Simulation summary

According to r2SCAN+U, RbFeSiO4 (P31c) has a volume of 16 Å³ per atom.
According to r²SCAN, MnCoNi3Be2Si (P-4m2) has a volume of 10 Å³ per atom.
At the r²SCAN level, YSi5 (R-3m) shows a volume of 20 Å³ per atom.
At the GGA-PBEsol level, 211 MAX phase Cr2AlC shows a volume of 11 Å³ per atom.
At the r2SCAN+U level, Zn2FeScO5 (P2/m) shows a volume of 12 Å³ per atom.
According to r2SCAN+U+rVV10, GeW2O7 (P-1) has a volume of 11 Å³ per atom.
According to r2SCAN+rVV10, BiIrO3 (Pnma) has a volume of 12 Å³ per atom.
According to r2SCAN+U+rVV10, BiNi3O6 (Pc) has a volume of 10 Å³ per atom.
At the r2SCAN+rVV10 level, Y2NiSnSe6 (P1) shows a volume of 26 Å³ per atom.
At the r2SCAN+rVV10 level, YMn2P2 (I4/mmm) shows a volume of 15 Å³ per atom.
At the r²SCAN level, Mn2Pd6B (P4/mmm) shows a volume of 14 Å³ per atom.
According to r²SCAN, In2IrO5 (P-1) has a volume of 13 Å³ per atom.
At the r²SCAN level, Sr3Cu2O4 (C2/m) shows a volume of 17 Å³ per atom.
According to r2SCAN+rVV10, La3Th9Sb13Te3 (R3) has a volume of 30 Å³ per atom.
According to r2SCAN+rVV10, AgCu2PO4 (Cmcm) has a volume of 11 Å³ per atom.
At the r²SCAN level, Sr5GeAs2 (Pna21) (treated as non-magnetic) shows a volume of 33 Å³ per atom.
At the r2SCAN+U+rVV10 level, Cr2SnSe5 (Cmc21) shows a volume of 23 Å³ per atom.
At the r2SCAN+rVV10 level, TiCu3P2 (P2/m) shows a volume of 14 Å³ per atom.
According to r2SCAN+U, MnFe3In3RhO12 (P63/mmc) has a volume of 12 Å³ per atom.
According to r²SCAN, Zn6Fe10S21 (P1) has a volume of 21 Å³ per atom.
According to r²SCAN, Au2Al3Si5 (P-3m1) has a volume of 19 Å³ per atom.
According to r²SCAN, CuFeSe2 (P-42m) has a volume of 21 Å³ per atom. Measurements on CuFeSe2 (P-42c) find a volume of 21.12 Å³/atom (diffraction).
At the r²SCAN level, U2IrZn3 (R-3m) shows a volume of 18 Å³ per atom.
According to r²SCAN, Sc2SnO5 (Cmcm) has a volume of 13 Å³ per atom.
According to GGA-PBEsol, YMnB2 (Pnma) has a volume of 11 Å³ per atom.
According to r2SCAN+U, YCoMnF7 (P21/c) has a volume of 12 Å³ per atom.
According to r2SCAN+rVV10, TiO(NO3)2 (P-421c) has a volume of 12 Å³ per atom.
At the r2SCAN+rVV10 level, NiTiB6N6F6 (P312) shows a volume of 10 Å³ per atom.
At the r2SCAN+rVV10 level, Pd3InAs3 (Pm) shows a volume of 18 Å³ per atom.
According to r2SCAN+U, FeGa2AlO6 (P-6m2) has a volume of 10 Å³ per atom.
At the r2SCAN+U+rVV10 level, Cu2CoSbO5 (Cm) shows a volume of 12 Å³ per atom.
At the GGA-PBEsol level, BaB5O4 (Pmn21) shows a volume of 10 Å³ per atom.